Calculated properties

When a nanosheet of ordered BiSbSe0.5Te2.5 is calculated with PBE0@PBE, the ionization potential (IP) is 5.68 eV.
We ran GGA-PBEsol on monoclinic zirconium oxide(001) surface [P2_1/c, #14] (slab thickness = 8.0 Å) (remark: doubtful: a label or description may not fit the structure that was computed) and found that its ionization potential (IP) is 7.17 eV.
We ran GGA-PBE on TlBiSSe(100) surface [C2/m, #12] (slab thickness = 7.5 Å) and found that its ionization potential (IP) is 4.39 eV.
When a nanosheet of ordered InSe0.5S0.5 [R3m, #160] (3L) is calculated with PBE+D3(BJ) (remark: doubtful), the ionization potential (IP) is 5.45 eV.
We ran PBEsol+D3 on ordered Mg0.5Zn0.5O(11-20) surface [P3m1, #156] (slab thickness = 4.9 Å) and found that its ionization potential (IP) is 5.38 eV.
When a nanosheet of orthorhombic germanium(II) sulfide (1 ML) is calculated with DFT-LDA, the ionization potential (IP) is 4.73 eV. Experimentally, GeS (orthorhombic (GeS-type, Pnma)) has an ionisation energy of 5.7 eV (photoemission).
When ordered CuGa0.5Al0.5O2(10-10) surface [P-3m1, #164] (slab thickness = 5.0 Å) is calculated with GGA-PBEsol, the ionization potential (IP) is 5.02 eV.
We ran SCAN on zinc-blende Si0.5Ge0.5(110) surface (9.9 Å layer with hydrogen surface passivation) and found that its ionization potential (IP) is 4.76 eV.
When a sheet of NiClI [R3m] (1 layer) is calculated with r2SCAN+rVV10 (remark: doubtful), the ionization potential (IP) is 5.37 eV.
We ran GGA-PBE on the (11-20) surface of LaYO3 [P-3m1] (3.8 Å film) and found that its ionization potential (IP) is 4.09 eV.
When ordered Mg0.5Hg0.5Se(11-20) surface [R3m, #160] (slab thickness = 8.6 Å) is calculated with r2SCAN+D3(BJ), the ionization potential (IP) is 6.08 eV.
When a nanosheet of lead monoxide (PbO) [Pmn2_1, #31] (1 ML) is calculated with HSE06@PBE, the ionization potential (IP) is 5.43 eV.